KO3Br in R3m, No. 160, under biaxial strain of -1% in the (0001) plane by CHGNet 0.3.0 (machine-learned potential) => mean atomic volume 18.4 Å3/atom [measured: unstrained KO3Br (R3m): volume = 16.95 Å³/atom (diffraction)]
Zr2Ni in I4/mcm, at 1.5 GPa by EAM (force field) => mean atomic volume 17.6 Å3/atom [measured: Zr2Ni (I4/mcm) at ambient pressure: volume = 18.32 Å³/atom (diffraction)]
LiBr in P63/mmc by r2SCAN meta-GGA => mean atomic volume 20.7 Å3/atom [measured: LiBr (Fm-3m): volume = 20.81 Å³/atom (diffraction)]
Mg2AgSn2 in I41/amd, No. 141, under biaxial strain of +2.25% in the (100) plane by DFT (PBEsol) => mean atomic volume 23.6 Å3/atom